Simulation summary

Compound, Symmetry, System, Functional, Remark, Calculated max. energy gap near EF [eV], Calculated energy gap between occupied and unoccupied states [eV], experiment
BaScCuTe₃, "P2₁/m, No. 11", "Se_Te (next to 3 Sc), substituted fraction x = 1/18", HISS, -, 1.079, 1.079, -
PTO, "P2₁/m, No. 11", "V_Pb (q = 0), 30 atoms per supercell", TPSSh, -, 1.944, 1.944, -
MgTe, F-43m, "Hf substituting for Mg, 1 in 16", GGA-PBEsol, "doubtful: the moment doesn't fit the electron count, so bands are partly filled on this k-mesh", 2.340, 0.000, undoped MgTe (F-43m): band gap = 3.6 eV
2H β-gallium(II) selenide, -, -, LDA, -, 0.755, 0.755, band gap = 2.0 eV
BaSrW2O8, I-4m2, -, HSE, -, 6.201, 6.201, -
orthorhombic AgCNS, "Pnnm, No. 58", "Te_S, substituted fraction x = 1/8", r²SCAN, -, 2.537, 2.537, "AgCNS (C2/c): band gap = 3.4 eV (powder, nanostructure, diffuse reflectance)"
Hf2TiSiO8, Cmm2, -, HSE, -, 3.687, 3.687, -
MgCdZnO3, C2/m, "neutral Cd-on-Mg antisite, 36-atom cell", DD-RSH-CAM, -, 3.422, 3.422, -